Simulation summary

According to BEEF-vdW, HfZr$_4$MoSi$_4$ (P4/m) has a ΔH$_f$ of -0.83 eV atom⁻¹.

At the DFT-LDA level, RbAgSiH6 (P312) shows a ΔH$_f$ of -0.05 eV atom⁻¹.

According to r2SCAN meta-GGA, In$_4$N$_3$P (R3m) has a ΔH$_f$ of -0.05 eV atom⁻¹.

At the HSE06 hybrid DFT level, Ba$_2$CaSe$_2$F$_2$ (P$\bar{4}$m2) shows a ΔH$_f$ of -2.94 eV atom⁻¹.

According to r2SCAN meta-GGA, PuGa$_2$ (P6/mmm) has a ΔH$_f$ of -0.59 eV atom⁻¹. In experiments on it, the formation enthalpy is -189.9 kJ/mol (solution calorimetry).

According to r2SCAN meta-GGA, CaCoF5 (Immm) has a ΔH$_f$ of -3.05 eV atom⁻¹.

According to GGA-PBEsol, Au$_2$Ag$_3$ (P2/m) has a ΔH$_f$ of -0.05 eV atom⁻¹.

At the optB88-vdW level, Ba$_2$Hg$_2$AsSbF$_2$ (P4mm) (remark: doubtful: it includes the strain energy of another functional's geometry) shows a ΔH$_f$ of -1.97 eV atom⁻¹.

At the vdW-DF-C09 level, CrFCl$_2$ (Immm) shows a ΔH$_f$ of -1.94 eV atom⁻¹.

According to SOGGA, YHfIr$_2$ (P4/mmm) has a ΔH$_f$ of -0.82 eV atom⁻¹.

According to GGA-PBEsol, Hf3Ta2C3N2 (I4/mmm) has a ΔH$_f$ of -1.23 eV atom⁻¹.

According to HSE06 hybrid DFT, Ti$_2$FeRuCo$_2$Al$_2$ (P$\bar{4}$m2) has a ΔH$_f$ of -0.57 eV atom⁻¹.

At the HSE06 hybrid DFT level, ScHfIn$_4$ (F$\bar{4}$3m) (remark: doubtful: it includes the strain energy of another functional's geometry) shows a ΔH$_f$ of -0.08 eV atom⁻¹.

At the r2SCAN+rVV10 level, TiAlN2 (Cm) (remark: doubtful: it includes the strain energy of another functional's geometry) shows a ΔH$_f$ of -1.62 eV atom⁻¹.

According to DFT-LDA, BiWN3 (R3c) (remark: doubtful: it includes the strain energy of another functional's geometry) has a ΔH$_f$ of -0.20 eV atom⁻¹.

According to PET-OMat-S (machine-learned potential), Mn3Cu2Cd3 (Immm) has a ΔH$_f$ of 0.21 eV atom⁻¹.

According to r2SCAN+D3(BJ)-ATM, Mg4Se2I3Br (Cm) has a ΔH$_f$ of -1.52 eV atom⁻¹.

According to r2SCAN+SOC, MgAgZn2Se4 (Ama2) (remark: doubtful: it includes the strain energy of another functional's geometry) has a ΔH$_f$ of -0.73 eV atom⁻¹.

At the rVV10 level, NbW$_3$Se$_7$Te (P3m1) shows a ΔH$_f$ of -0.46 eV atom⁻¹.

According to DFT-LDA, CrNi5Cu2 (I4/mmm) (remark: doubtful: it includes the strain energy of another functional's geometry) has a ΔH$_f$ of 0.02 eV atom⁻¹.

At the LAK level, Mg$_4$HgS$_2$Te$_3$ (Cm) (remark: doubtful: it includes the strain energy of another functional's geometry) shows a ΔH$_f$ of -0.96 eV atom⁻¹.

At the HSE06 hybrid DFT level, BeMgO$_2$ (I$\bar{4}$2d) shows a ΔH$_f$ of -2.74 eV atom⁻¹.

At the GGA-PBEsol level, In$_2$GaP$_2$As (Immm) shows a ΔH$_f$ of -0.02 eV atom⁻¹.

According to r2SCAN meta-GGA, Ba2LuTaO6 (P4/mmm) has a ΔH$_f$ of -3.40 eV atom⁻¹.

According to GGA-PBEsol, Mo$_2$Co$_3$Pt$_2$Ni (I$\bar{4}$m2) has a ΔH$_f$ of -0.11 eV atom⁻¹.

At the vdW-DF3-opt2 level, TiSn$_3$S$_7$Te (P3m1) shows a ΔH$_f$ of -0.65 eV atom⁻¹.

At the MACE-MPA-0 (machine-learned potential) level, Sc$_2$FeIr$_2$CoAl$_2$ (P$\bar{4}$m2) shows a ΔH$_f$ of -0.68 eV atom⁻¹.

At the r2SCAN meta-GGA level, CaLa$_2$SiO$_6$ (R$\bar{3}$) shows a ΔH$_f$ of -3.46 eV atom⁻¹.

According to r2SCAN meta-GGA, Mn$_2$PtPdNi$_4$ (Pmm2) has a ΔH$_f$ of -0.29 eV atom⁻¹.

According to MACE-MPA-0 (machine-learned potential), InLaS$_2$ (R$\bar{3}$m) has a ΔH$_f$ of -0.67 eV atom⁻¹.

At the GGA-PBEsol level, FeCoB$_2$ (Amm2) shows a ΔH$_f$ of -0.43 eV atom⁻¹.

At the GGA-PBEsol level, CsCuBr$_2$I (I4/mmm) shows a ΔH$_f$ of -0.99 eV atom⁻¹.